At the HSE06+D3 level, γ-InSe (R3m) (+2.25% shear strain between [1-100] and [11-20]) shows a lowest optical phonon frequency at Γ (imaginary shown as negative) of 39.65 cm⁻¹.
At the PBEsol level, AgZn2GaSe4 (I-42m) (+1.2% strain applied along the [110] axis) shows a lowest optical phonon frequency at Γ (imaginary shown as negative) of 44.80 cm⁻¹.
At the PBEsol level, double perovskite Ba2ScNbO6 (P = 16 GPa) shows a lowest optical phonon frequency at Γ (imaginary shown as negative) of 55.80 cm⁻¹.
At the PET-OMat-S (machine-learned potential) level, BeCd3Te3S (Cm) shows a lowest optical phonon frequency at Γ (imaginary shown as negative) of 44.54 cm⁻¹.
According to PET-OMAD-S (machine-learned potential), CuInTe2 (I-42d) (-1% biaxial strain in the (110) plane) has a lowest optical phonon frequency at Γ (imaginary shown as negative) of 44.67 cm⁻¹.
At the MACE-MPA-0 (machine-learned potential) level, Mg2Cd4S3Se3 (Cm) (same cell size and shape as Mg2Pb4S3Se3) shows a lowest optical phonon frequency at Γ (imaginary shown as negative) of -39.58 cm⁻¹.
According to rVV10, TiSe2 (P63mc) (+0.8% equibiaxial strain in (0001)) has a lowest optical phonon frequency at Γ (imaginary shown as negative) of 20.73 cm⁻¹.
At the PBEsol level, Zr2Ni2Si (Immm) shows a lowest optical phonon frequency at Γ (imaginary shown as negative) of 140.1 cm⁻¹, a λ of 0.739 and an electron mean free path at 300 K of 2.517 nm.
At the HSE06 level, 4H-Ge (P63/mmc) (-2.4% uniaxial strain along [11-20]) shows a lowest optical phonon frequency at Γ (imaginary shown as negative) of 51.71 cm⁻¹.
According to r²SCAN, Pb2SnCdSe4 (Pm) has a lowest optical phonon frequency at Γ (imaginary shown as negative) of 21.19 cm⁻¹, a direction-averaged optical dielectric constant of 8.637 and a directionally averaged long-wavelength refractive index of 2.939.
At the PBEsol level, MgCdZnTe3 (R3m) shows a lowest optical phonon frequency at Γ (imaginary shown as negative) of 27.94 cm⁻¹.
According to PBEsol, Heusler HfPd2Sn (-1.6% equibiaxial strain in (001)) has a lowest optical phonon frequency at Γ (imaginary shown as negative) of 92.63 cm⁻¹.
According to WC, AuAgF6 (R-3) (remark: doubtful: it relaxed to a cell whose proportions differ from the given one's by over 8%) has a lowest optical phonon frequency at Γ (imaginary shown as negative) of 89.63 cm⁻¹.
According to PBEsol, RhSbSe (P213) has a lowest optical phonon frequency at Γ (imaginary shown as negative) of 99.19 cm⁻¹, an average lattice thermal conductivity at 300 K of 18.30 W m-1 K-1 and an isotopically pure lattice thermal conductivity κ_pure at 300 K, averaged over x, y and z of 19.10 W m-1 K-1.
At the r²SCAN level, CdHgZn5Se7 (R3m) shows a lowest optical phonon frequency at Γ (imaginary shown as negative) of 19.22 cm⁻¹.
At the optB88-vdW level, CuBiSe2 (R3m) shows a lowest optical phonon frequency at Γ (imaginary shown as negative) of 43.38 cm⁻¹.
According to HSE06, CaZn2GaSi (I4mm) (same cell size and shape as SrZn2GaSi) has a lowest optical phonon frequency at Γ (imaginary shown as negative) of 79.64 cm⁻¹.
According to PBEsol, chalcopyrite AgInSe2 has a lowest optical phonon frequency at Γ (imaginary shown as negative) of 26.08 cm⁻¹ and a phonon thermal conductivity along the c-axis at 300 K of 1.325 W m-1 K-1. Measurements on it find a thermal conductivity of 0.99 W/(m K) (polycrystal, 300 K).
According to r²SCAN+D4, RbNaBe2P2 (P4mm) has a lowest optical phonon frequency at Γ (imaginary shown as negative) of 95.74 cm⁻¹.
According to PBEsol, Sc2TeSe (P-6m2) has a lowest optical phonon frequency at Γ (imaginary shown as negative) of 136.0 cm⁻¹, an ab-plane electron-phonon resistivity at 300 K of 50.40 micro-ohm cm, a c-axis electron-phonon resistivity at 300 K of 38.86 micro-ohm cm, a λ of 0.315 and an electron mean free path at 300 K of 4.818 nm.
At the PBEsol level, In5N2P2As (R3m) (+0.8% biaxial strain in the (0001) plane) shows a lowest optical phonon frequency at Γ (imaginary shown as negative) of 32.16 cm⁻¹.
According to r²SCAN, Au3In2GaO6 (C2/m) has a lowest optical phonon frequency at Γ (imaginary shown as negative) of 56.14 cm⁻¹.
According to PET-OMat-S+D3(BJ) (machine-learned potential), TeSbBr (P3m1) (same cell size and shape as TeAsBr) has a lowest optical phonon frequency at Γ (imaginary shown as negative) of 83.25 cm⁻¹.
According to PBEsol, RbKAuBi (P21/m) has a lowest optical phonon frequency at Γ (imaginary shown as negative) of 18.41 cm⁻¹.
According to PET-OMat-S (machine-learned potential), CaCu2As2 (P-3m1) (same cell size and shape as CaMn2As2) has a lowest optical phonon frequency at Γ (imaginary shown as negative) of 73.00 cm⁻¹.
According to PBEsol, IrNiCu4 (P4/mmm) has a lowest optical phonon frequency at Γ (imaginary shown as negative) of 79.87 cm⁻¹, an ab-plane electron-phonon resistivity at 300 K of 7.523 micro-ohm cm, a c-axis electron-phonon resistivity at 300 K of 17.60 micro-ohm cm and an electron mean free path at 300 K of 9.924 nm.
At the PBEsol level, W2TiSi2C5 (R3m) (+2% strain applied along the [0001] axis) shows a lowest optical phonon frequency at Γ (imaginary shown as negative) of 45.31 cm⁻¹.
At the PET-OMat-S (machine-learned potential) level, EuMn2P2 (P-3m1) (same cell size and shape as EuMn2As2) shows a lowest optical phonon frequency at Γ (imaginary shown as negative) of 102.5 cm⁻¹.
At the r²SCAN level, ReB2-type RuB2 shows a lowest optical phonon frequency at Γ (imaginary shown as negative) of 178.7 cm⁻¹.
At the PBEsol level, BaSbO3 (R-3) (-0.75% equibiaxial strain in (11-20)) shows a lowest optical phonon frequency at Γ (imaginary shown as negative) of 39.97 cm⁻¹.
According to r²SCAN, LaAuO2 (R-3m) has a lowest optical phonon frequency at Γ (imaginary shown as negative) of 82.33 cm⁻¹.
According to r²SCAN, Au2In2SnSb (R3m) has a lowest optical phonon frequency at Γ (imaginary shown as negative) of 29.26 cm⁻¹.